[r2SCAN+rVV10] Ca4BiTe2I (Cmmm): ω_max(Γ) without LO-TO splitting = 222 cm-1
[r2SCAN+rVV10] YCuS2 (P21/c, monoclinic): net magnetization = 0.0 μB per atom
[r2SCAN+rVV10] KAg2PS4 (I-42m, tetragonal): calculated E_g = 1.5 eV; vs experiment: band gap 2.92 eV (powder, optical absorption edge)
[DFT-r2SCAN] Li4BaAl (P6/mmm): ρ = 2.06 g cm⁻³, E_coh = 2.02 eV/atom
[r2SCAN+rVV10] Lu4GeC2Sb (P-6m2): net magnetization = 0.0 μB per atom
[DFT-r2SCAN] calcite-type AlBO3 (R-3c): ε_∞ = 3.04, lowest zone-center optical phonon frequency = 322 cm-1, highest phonon frequency at Γ with the non-analytical term correction = 1452 cm-1
[DFT-r2SCAN] Na3PO4 (Pmn21, orthorhombic), window: 50 350 (remark: with a line 89% as strong at 231 cm⁻¹): frequency of the most intense IR-active phonon from 50 to 350 cm⁻¹ = 260 cm-1
[DFT-r2SCAN] Li2PtH3 (Immm): atomic volume = 9 Å3/atom
[DFT-r2SCAN] ErVO4 (I41/a, tetragonal) (remark: 4f moments left out): net magnetization = 0.0 μB per atom
[DFT-r2SCAN] BeGa2O4 (Fd-3m, cubic): hole effective mass in the heaviest direction = 3.50 m0, energy separation between the highest and second-highest valence bands at the VBM k-point = 0.00 eV, minimum energy separation to the next conduction band for states near the CBM = 1.96 eV, minimum VB1–VB2 splitting over states near the VBM = 0.00 eV
[DFT-r2SCAN] CsBa2Nb3O10 (P4/mmm): ΔE vs. competing phases = -9 meV/atom
[DFT-r2SCAN] Li2MgPt4Zn (P-6m2): atomic volume = 15 Å3/atom
[r2SCAN+rVV10] cubic CeO2: heat of formation = -3.8 eV/atom; vs experiment: formation enthalpy -1088.7 kJ/mol (298 K)
[DFT-PBEsol] Na3AsS4 (Pmn21, orthorhombic): ρ = 2.40 g cm⁻³
[r2SCAN, for the best-conducting or the mean polarisation] RbMg2Sb2 (I4/mmm, tetragonal): interband onset energy (interband ε₂ = 1, best-conducting or average polarisation) = 0.43 eV
[HSE06 with spin-orbit coupling] GaAsCl (P-3m1, trigonal): HSE06 direct–fundamental gap difference including SOC = 0.01 eV, HSE06 energy gap without minus with spin-orbit interaction = 0.12 eV
[linear response in r2SCAN] ErNb3C4 (R-3m, rhombohedral): electron-phonon coupling parameter λ_el-ph = 0.97
[r2SCAN+D4] ZnSbAs (Pna21): net magnetization = 0.0 μB per atom
[anisotropic Eliashberg theory in PBEsol] Ti3O (P6322): superconducting critical temperature T_c (anisotropic Migdal–Eliashberg) = 3.2 K
[phonons alone in PBEsol, at 300 K] CsCl-type CaCd: electron mean free path at room temperature = 10.0 nm
[r2SCAN+rVV10] Rb5Sb4 (C2/m, monoclinic): atomic volume = 43 Å3/atom
[DFT-r2SCAN] NiAs-type TiAs: ρ = 5.78 g cm⁻³, ΔE vs. competing phases = 7 meV/atom, E_coh = 4.83 eV/atom, N(E_F) = 0.80 per eV per atom
[DFT-r2SCAN] MgCuGa5 (P4/mmm, tetragonal): ρ = 6.09 g cm⁻³, ΔE vs. competing phases = 86 meV/atom, E_coh = 2.85 eV/atom, N(E_F) = 0.33 per eV per atom
[DFT-r2SCAN] BiFeO3 (Cc, monoclinic): calculated smallest valence-to-conduction band separation at the same k-point = 1.86 eV
[Boltzmann equation in r2SCAN] RhBO3 (R-3c, rhombohedral), temperature: 300: average κ_L (r2SCAN, 300 K) = 63.1 W/(m·K), smallest principal value of the lattice thermal conductivity tensor at room temperature from the Boltzmann transport equation with r²SCAN = 58.19 W/(m·K), r2SCAN Boltzmann-transport lattice thermal conductivity anisotropy (highest/lowest direction) at room temperature = 1.13, average phonon broadening relative to mode frequency at room temperature from the BTE with the r2SCAN functional = 0.6 %, r2SCAN BTE coherent share of κ_lat at room temperature = 1 %
[optB86b-vdW] Lu2SnI2 (P-3m1): ρ = 7.23 g cm⁻³, ΔE vs. competing phases = 30 meV/atom, N(E_F) = 0.17 per eV per atom
[isotropic Eliashberg theory in r2SCAN] Li2PdBi (F-43m, cubic): superconducting T_c within the isotropic approximation to Eliashberg theory = 1.0 K
[Boltzmann equation in PET-MAD (on a structure that the potential relaxed and DFT didn't)] LiAlSi4 (I41/a), temperature: 300: MLIP-BTE mean free path Λ_50 at 50% thermal conductivity accumulation at room temperature = 100.5 nm
[DFT-r2SCAN] Sr2HfZrO6 (P21/c, monoclinic) (remark: without LO-TO splitting): ω_max(Γ) = 801 cm-1
[r2SCAN with spin-orbit coupling] BiCl (C2/m, monoclinic): r²SCAN band gap including spin–orbit coupling = 0.08 eV
[DFT-r2SCAN] Ca2Pt2Be (Immm, orthorhombic): net magnetization = 0.0 μB per atom
[DFT-r2SCAN] Na7Pd2As (C2/m, monoclinic): ρ = 2.76 g cm⁻³, ΔE vs. competing phases = 103 meV/atom, E_coh = 2.03 eV/atom, N(E_F) = 0.34 per eV per atom